Calculated properties

When HfZrTlB2 (space group #164) is calculated with DFT (r2SCAN), the theoretical band gap is 0.00 eV. When Na2BaMg(PO4)2 (space group #147) is calculated with DFT (r2SCAN), the theoretical band gap is 6.06 eV. We ran r²SCANh on B37N35 (space group #6) and found that its theoretical band gap is 2.13 eV. We ran r²SCAN+rVV10 on Tl3SbTeS2 (space group #8) and found that its theoretical band gap is 0.87 eV. We ran hybrid DFT (HSE06) on Bi2MoO6 (space group #29) and found that its theoretical band gap is 3.21 eV. As measured, it has a band gap of 2.64 eV (orthorhombic gamma (Aurivillius), powder, UV-visible diffuse reflectance). When La4O4(O2)3 (space group #12) is calculated with hybrid DFT (HSE06), the theoretical band gap is 2.15 eV. When TiF4 (space group #88) is calculated with r²SCAN+U+rVV10, the theoretical band gap is 5.35 eV. When Ba3Cr2O8 (space group #5) is calculated with r²SCAN+U, the theoretical band gap is 0.55 eV. We ran hybrid DFT (HSE06) on Cs6InAs3 (space group #11) and found that its theoretical band gap is 1.40 eV. We ran hybrid DFT (HSE06) on SnMo3O8 (space group #156) and found that its theoretical band gap is 2.44 eV. When PtGeS (space group #198) is calculated with hybrid DFT (HSE06), the theoretical band gap is 1.55 eV. When Zn26ZrSe27 (space group #216) is calculated with hybrid DFT (HSE06), the theoretical band gap is 0.07 eV. We ran hybrid DFT (HSE06) on Nd(IO3)3 (space group #14) (remark: 4f levels left out) and found that its theoretical band gap is 4.91 eV. We ran hybrid DFT (HSE06) on Sr24AgSi7O8 (space group #6) and found that its theoretical band gap is 0.60 eV. We ran DFT (r2SCAN) on Ge2SiN4 (space group #11) and found that its theoretical band gap is 3.47 eV. We ran hybrid DFT (HSE06) on K2CdH4 (space group Pnma) and found that its theoretical band gap is 4.90 eV.